Computed values

According to r²SCAN, fluorite-type GeO2 has an electronic density of states near the Fermi level (within about 0.2 eV) of 0.009 states/eV per atom.
According to MACE-MPA-0 (machine-learned potential), trigonal VNb3C2 (space group #156) ([1-100], [11-20] shear strain component = +1.5%) has an energy relative to the unstrained structure of 1.117 meV atom⁻¹ and a stress in shear of 1.790 GPa.
When unstrained ZrN (Fm-3m) is measured, the volume is 11.99 Å³/atom (diffraction). At the revPBE level, rock-salt ZrN (-0.75% axial strain in the [001] direction) shows a cell volume per atom of 12 A^3/atom.
According to PBEsol, Pb7SeTe6 (space group C2/m) (-0.8% biaxial strain in the (001) plane) has a unit cell dimension a of 19.55 Å, a lattice constant b of 4.486 Å, a c-axis length of 11.15 Å, a density ρ of 8.408 g/cm³, an average nearest-neighbor distance of 3.149 Å and a min. Pb–1NN distance of 3.075 Å.